Calculated properties

ordered W₀.₅Mo₀.₅Te₂ [P-6m2, hexagonal] by r2SCAN+rVV10 (remark: without LO-TO splitting) => top zone-centre optical mode 291 cm-1
chalcopyrite AgInSe2 [I-42d], -2% biaxial strain in the (001) plane by PET-OMat-S (machine-learned potential) (remark: without LO-TO splitting) => top zone-centre optical mode 195 cm-1 [measured: unstrained AgInSe2 (I-42d): highest zone-centre phonon = 219 cm⁻¹ (single crystal, polarised far-infrared reflectivity at room temperature)]
La2O3 [P6/mmm], +1% biaxial strain in the (0001) plane by DFT (PBEsol) (remark: without LO-TO splitting) => top zone-centre optical mode 561 cm-1 [measured: unstrained La2O3 (P-3m1): highest zone-centre phonon = 408 cm⁻¹ (single crystal, Raman spectroscopy)]
LuGaO₃ [P6₃/mmc, hexagonal], +1% biaxial strain in the (0001) plane, other dimensions held by PET-OMAD-S (machine-learned potential) (remark: without LO-TO splitting) => top zone-centre optical mode 613 cm-1
YPbPSe [P4/mmm, tetragonal] by DFT (PBE) (remark: without LO-TO splitting) => top zone-centre optical mode 177 cm-1
BaH₂ [Fm-3m, cubic] by DFT (r2SCAN) (remark: without LO-TO splitting) => top zone-centre optical mode 770 cm-1
TiMoSe₄ [Imma, orthorhombic] by DFT (PBE) (remark: without LO-TO splitting) => top zone-centre optical mode 278 cm-1
YSc₂N₃ [Immm, orthorhombic], at 2 GPa by DFT (r2SCAN) (remark: without LO-TO splitting) => top zone-centre optical mode 563 cm-1
ordered Hf₀.₅Zr₀.₅O₂ [P-4m2, tetragonal], +3% uniaxial strain along [110], other dimensions held by DFT (PBEsol) (remark: without LO-TO splitting) => top zone-centre optical mode 635 cm-1
Zn₄SnSiO₈ [P2/m, monoclinic] by rigid-ion Morse (force field) (remark: without LO-TO splitting) => top zone-centre optical mode 860 cm-1
Hf₂WMoSi₈ [Cmm2, orthorhombic] by PET-OMAD-S (machine-learned potential) (remark: without LO-TO splitting) => top zone-centre optical mode 367 cm-1
KCdI₃ [Pm-3m, cubic], at 6 GPa by CHGNet 0.3.0 (machine-learned potential) (remark: without LO-TO splitting) => top zone-centre optical mode 156 cm-1
In₂GaAsSb₂ [P3m1, trigonal], at 6 GPa by PET-OMat-S+D3(BJ) (machine-learned potential) (remark: without LO-TO splitting) => top zone-centre optical mode 239 cm-1
NaBeAs [F-43m] by PET-MAD-S 1.6 (machine-learned potential) (remark: without LO-TO splitting) => top zone-centre optical mode 435 cm-1
Cs2SnBr6 [Fm-3m], on the lattice of Cs2SnI6 by PET-OMat-S (machine-learned potential) (remark: without LO-TO splitting) => top zone-centre optical mode 191 cm-1
Zn₄STe₂Se [Pmm2, orthorhombic] by MACE-MPA-0 (machine-learned potential) (remark: without LO-TO splitting) => top zone-centre optical mode 260 cm-1